compound  space group  case  method  volume [A^3/atom]  measured
titanium nitride bromide  R3̄m  -1% uniaxial strain along [11-20]  r2SCAN+rVV10  16.1  unstrained TiNBr (Pmmn): volume 18.26 Å³/atom (diffraction)
CoCuInNi  Pmmm  -  optB86b-vdW  13.1  -
Sc2CoPt3Ag2  Fmmm  -  PBEsol  15.4  -
As₂Ga₄GeSe  I4̄2m  -  PBEsol0  22.6  -
BaGaPdSi₂  I4mm  -  WC  20.3  -
CdMg₄S₂Se₃  R3m  -  r2SCAN50  24.9  -
ZnGa2SiAs4  I-42m  -  PET-OMAD-S (machine-learned potential)  22.1  -
BaBr₄Cs₂I₂Mg  I4/mmm  -  PBEsol  40.7  -
AuGa₃Sc₂  P3m1  -  vdW-DF2  20.3  -
BaSrLa4Mg2O10  I422  -  r2SCAN+D3(BJ)-ATM  15.0  -
Ni₄SnY  Cmmm  -  r²SCAN  15.0  -
AlGaSe5  I-4  at 1 GPa  r2SCAN+D3(BJ)-ATM  23.7  -
Mo2Si3C5  R3m  +1% biaxial strain in the (0001) plane  SOGGA  11.3  -
F₅KTi  Immm  -  SevenNet-0 (machine-learned potential)  18.6  -
C₂NbTa  R3m  -  r²SCAN  11.4  -
CdHg₂Te₃  Cmc2₁  -  vdW-DF3-opt1  35.2  -
CaYNO  P4/mmm  -  TM  14.3  -
silver aluminum disulfide  R3̄m  -2.4% uniaxial strain along [1-100]  r²SCAN  19.3  unstrained AgAlS2 (P3m1): volume 18.14 Å³/atom (diffraction)
ZnCdSSe  Pmc21  -  r2SCAN+D3(BJ)+SOC  23.6  -
AgAu₂In₆Ni₃  R3̄  +4.5% biaxial strain in the (0001) plane  PBEsol  20.5  -
Pd₂Ta  Immm  -1.5% biaxial strain in the (100) plane  PBEsol  15.1  unstrained Pd2Ta (Immm): volume 15.36 Å³/atom (diffraction)
AlAuS₂  Pccm  -  r2SCAN+D3(BJ)  22.0  -
H₆PdPt  R3̄  +1.6% biaxial strain in the (10-10) plane  PBEsol  8.2  -
Cd3Zn2Se2S2Te  Imm2  -  PBEsol  25.3  -